DFT results

With GGA-PBEsol, we obtain for Al<sub>4</sub>BNSb<sub>4</sub> (space group #160) a formation energy per atom of 0.13 eV per atom.

With DFT-LDA, we obtain for Cs<sub>2</sub>NaNbSe<sub>4</sub> (space group #121) an effective mass of electrons of 0.70 mₑ.

With GGA-PBEsol, we obtain for Nb5Mo3 (space group P4/mmm) (+2% biaxial strain in the (100) plane) (remark: without LO-TO splitting) a highest optical phonon frequency at Γ of 244 1/cm.

Calculations on Nb2Tl (space group I4/mmm) with PBEsol+SOC yield an electronic DOS in a window of about ±0.2 eV centered on the Fermi energy of 0.880 states/eV per atom and a ⟨v<sub>F</sub>⟩ of 3.114 10⁵ m/s.

Calculations on RbAgSe (space group #129) with HSE yield a computed energy gap of 1.38 eV.

With PET-MAD-S 1.6 (machine-learned potential), we obtain for ordered BaPtZn<sub>0.5</sub>Cd<sub>0.5</sub> (space group #12) a transverse wave speed c<sub>T</sub> in a polycrystalline solid of 1.444 km s⁻¹ and an elastic Debye temperature θ<sub>D</sub> of 160.6 K.

Calculations on BaMnZnF<sub>6</sub> (space group #149) with GGA-PBEsol yield an effective mass of electrons of 0.53 mₑ.

Calculations on TiIrPtCo (space group #47) with r²SCAN yield an electronic DOS in a window of about ±0.2 eV centered on the Fermi energy of 0.514 states/eV per atom and a ⟨v<sub>F</sub>⟩ of 4.381 10⁵ m/s.

Calculations on chalcopyrite silver aluminium sulfide (-1.2% biaxial strain in the (001) plane) with GGA-PBEsol (remark: without LO-TO splitting) yield a highest optical phonon frequency at Γ of 442 1/cm.

Calculations on ordered Cs<sub>0.5</sub>Na<sub>0.5</sub>MgP (space group #99) with GGA-PBEsol yield a formation energy per atom of -0.61 eV per atom.

In the lab, BiBr3 (C2/m) shows a volume of 36.37 Å³/atom (diffraction). With vdW-DF2, we obtain for BiBr3 (space group C2/m) a mean atomic volume of 39.0 Å3/atom.

With PBEsol+DMFT, we obtain for Ti<sub>3</sub>N<sub>2</sub> (space group #167) a maximum long-time d-shell magnetic moment in the paramagnetic phase of 0.073 Bohr magnetons, a max. instantaneous d moment of 1.520 Bohr magnetons and a mass enhancement factor of 1.171.

With r²SCAN, we obtain for ordered AgBTe<sub>0.5</sub>SSe<sub>0.5</sub> (space group #5) a computed energy gap of 1.47 eV.

With GGA-PBEsol, we obtain for TiTaNbAl9 (space group Fmm2) a formation energy per atom of -0.39 eV per atom.

Calculations on ordered NaRbS<sub>0.5</sub>Se<sub>0.5</sub> (space group #99) with r2SCAN+rVV10 (remark: doubtful) yield a directionally averaged hole effective mass (harmonic mean) of 1.498 mₑ.

Calculations on Ba<sub>2</sub>VO<sub>4</sub> (space group #139) with r²SCAN yield a formation energy per atom of -2.95 eV per atom.

Calculations on Sc<sub>3</sub>CoAu<sub>2</sub> (space group #123) with TASK yield an electronic DOS in a window of about ±0.2 eV centered on the Fermi energy of 0.504 states/eV per atom, an electron spin polarization in an energy window around E<sub>F</sub> of 18.11 % and a largest atomic spin magnetic moment of 1.352 Bohr magnetons.

With PET-OMAD-S (machine-learned potential), we obtain for Ti<sub>2</sub>TaMo<sub>3</sub> (space group #65) (+2% uniaxial strain along [100]) a total energy per atom referenced to zero strain of 1.448 meV/atom and an axial stress under uniaxial loading (tensile positive) of 1.543 GPa.

With r²SCAN, we obtain for IrAl (space group Pm) an electron-phonon mass enhancement parameter λ of 0.374 and a mean free path of electrons at 300 K of 6.704 nm.

With r2SCAN-L, we obtain for CsLi<sub>2</sub>F<sub>3</sub> (space group #139) a formation energy per atom of -2.90 eV per atom.

Experimentally, Ag3Al (P4332) has a resistivity of 36.4 μΩ cm (298 K). With GGA-PBEsol, we obtain for Ag<sub>3</sub>Al (space group #166) a ρ<sub>ab</sub> (phonon-limited, 300 K) of 5.285 uOhm cm, a c-axis electron-phonon resistivity at 300 K of 4.742 uOhm cm, an electron-phonon mass enhancement parameter λ of 0.257 and a mean free path of electrons at 300 K of 23.74 nm.

With r2SCAN+rVV10, we obtain for MgLuPt<sub>2</sub>Al<sub>2</sub> (space group #164) a mean atomic volume of 17.4 Å3/atom.

Calculations on Te<sub>2</sub>Se (space group #160) (+2.4% biaxial strain in the (0001) plane) with r2SCAN+D3(BJ) yield a computed energy gap of 0.35 eV.

Calculations on Na2BiSbSe4 (space group P2/m) with GGA-PBEsol (remark: without LO-TO splitting) yield a highest optical phonon frequency at Γ of 179 1/cm.

Calculations on CuZnInSe<sub>3</sub> (space group #8) with HISS yield a mean atomic volume of 23.9 Å3/atom.

With GGA-PBEsol, we obtain for ordered RhAsTe<sub>0.75</sub>S<sub>0.25</sub> (space group #8) a mean atomic volume of 19.2 Å3/atom.

Calculations on Ag<sub>2</sub>HgSnSe<sub>4</sub> (space group #121) with GGA-PBEsol yield a bulk elastic modulus of 54 GPa.

Calculations on NbNiPd (space group #107) with HSE yield a computed energy gap of 0.00 eV.

Calculations on barium hexafluorostannate (space group #166) with DFT-LDA yield a mean atomic volume of 14.1 Å3/atom.

With HISS, we obtain for WNbC<sub>2</sub> (space group #25) an electronic DOS in a window of about ±0.2 eV centered on the Fermi energy of 0.462 states/eV per atom and a ⟨v<sub>F</sub>⟩ of 4.472 10⁵ m/s.

Calculations on PdIrGe (space group P4/nmm) with MS-PBEl yield a mean atomic volume of 15.4 Å3/atom.

With GGA-PBEsol, we obtain for Ti<sub>4</sub>Mo<sub>3</sub>Ir (space group #47) an electronic DOS in a window of about ±0.2 eV centered on the Fermi energy of 1.102 states/eV per atom, a G<sub>H</sub> of 53.23 GPa, a Young's modulus E in the Hill approximation of 146.9 GPa, a Poisson's ratio ν<sub>H</sub> in the Hill approximation of 0.380, a polycrystalline longitudinal sound velocity of 5.447 km s⁻¹ and a transverse wave speed c<sub>T</sub> in a polycrystalline solid of 2.396 km s⁻¹.